Simulation summary

formula	space group	case	functional	remark	result	expt.
lanthanum lutetium aluminum oxide (LaLuAl$_2$O$_6$)	I-42m	under uniaxial strain of +3.6% in the [001] direction	PET-OMAD-S (machine-learned potential)	-	volume 10.6 Å³/atom	-
zinc blende ZnS	F-43m	under uniaxial strain of -2% in the [111] direction	PBEsol	-	volume 19.0 Å³/atom	unstrained ZnS (F-43m): volume = 19.78 Å³/atom (diffraction)
HfVO4	P-4m2	-	vdW-DF	-	density of states within about 0.2 eV of the Fermi level 0.265 states/eV per atom; spin polarisation near the Fermi level 100 %; largest spin moment on one atom 1.022 μB	-
HfGe$_2$Si$_3$N$_8$	C2	-	HSE06@PBE	-	computed band gap 3.44 eV	-
HgZn$_3$S$_3$Se	P3m1	under uniaxial strain of +2% in the [1-100] direction	HSE06	-	computed band gap 1.93 eV	-
silver scandium sulfide (AgSc$_2$S$_4$)	I4/mmm	-	PBE	-	volume 21.9 Å³/atom	-
Sn$_3$SSe$_2$	P-3m1	-	HSE06	-	computed smallest direct gap 0.346 eV	-
Pb$_6$Sn$_2$Se$_3$Te$_5$	Amm2	-	HSE06	doubtful: the step to a band edge, which was taken from another method's bands, may not hold here	computed band gap 0.00 eV	-